DFT results

* CuBiSCl₂ (Cmcm, orthorhombic), under uniaxial strain of -3% in the [010] direction: DFT-PBEsol computed band gap 0.47 eV [experiment: unstrained CuBiSCl2 (Cmcm): band gap = 1.44 eV (polycrystal, optical transmission)]
* PbTiCl₃I₃, ultrathin sheet, +0.8% in-plane biaxial strain: HSEsol computed band gap 2.27 eV
* InGaAl2Se6 (R3), +2.4% biaxial strain in the (0001) plane: LAK (remark: doubtful: the cell isn't fully relaxed) computed band gap 0.56 eV
* Na2Ca3Te4 (P-43m): PBE0 computed band gap 4.50 eV
* ZrTiO4 (C2): HSE03 computed band gap 4.91 eV [experiment: ZrTiO4 (alloy, Pbcn): band gap = 3.65 eV (diffuse reflectance at room temperature)]
* Ca₃LaGe₈ (P4̄m2, tetragonal), under biaxial strain of +1% in the (100) plane: PW91 computed band gap 0.00 eV
* ordered ZnSe₀.₅Te₀.₅ (R3m, rhombohedral): PBE0@PBE computed band gap 2.10 eV [experiment: ZnSe0.5Te0.5 (alloy, F-43m): band gap = 2.12 eV]
* Cd2SSe (P3m1), +1.5% biaxial strain in the (11-20) plane: DFT-HSE06 computed band gap 1.32 eV